Calculated properties

PBE+D3(BJ) run on BaCl2, (10-10) film, about 14 Å thick finished: ionization potential (IP) = 6.9 eV
DFT-PBEsol run on zinc-blende GaAs [F-43m], (110) surface, 10.0 Å film finished: ionization potential (IP) = 5.0 eV; vs measured: ionisation energy 5.56 eV (single crystal, (110) face, cleaved surface, photoelectric yield)
DFT (LDA) run on VScSr2O6 [#87], (100) face, 5.5 Å thick layer finished: ionization potential (IP) = 5.6 eV
HSE06@PBE run on NaGe2N3 [Cmc21], (110) surface, 15.1 Å film finished: ionization potential (IP) = 5.5 eV
DFT-PBEsol run on MgPbSe2 [#166], (11-20) face, 4.1 Å thick layer finished: ionization potential (IP) = 5.3 eV
LAK run on TiO2(B), (001) face, 12.7 Å thick layer finished: ionization potential (IP) = 7.3 eV; vs measured: TiO2 (P42/mnm): ionisation energy 7.36 eV (single crystal, (001) face, photoelectron spectroscopy)
DFT (LDA) run on GaSb-I, (110) face, 11.0 Å thick layer finished: ionization potential (IP) = 4.7 eV; vs measured: ionisation energy 4.91 eV ((110) face)
DFT (LDA) run on orthorhombic Sb2Se3 [Pnma], sheet, 1 layer finished: ionization potential (IP) = 5.2 eV; vs measured: Sb2Se3 (orthorhombic, Pbnm setting, Pnma): ionisation energy 5.13 eV ((100) face, XPS valence band edge and secondary electron cut-off)
DFT-PBEsol run on Ag3Ca3P2As [#189], (10-10) face, 18.1 Å thick layer finished: ionization potential (IP) = 2.4 eV
DFT-PBE run on stishovite (SiO2) [#136], (001) face, 6.7 Å thick layer finished: ionization potential (IP) = 6.9 eV; vs measured: SiO2 (amorphous): ionisation energy 9.4 eV
DFT-PBE run on Li3Al2GaO6 [C2/m], (010) surface, 8.5 Å film finished: ionization potential (IP) = 6.0 eV
DFT (LDA) run on In3Ga3Se4Te2 [Cm], sheet, 2 layers (remark: doubtful) finished: ionization potential (IP) = 5.5 eV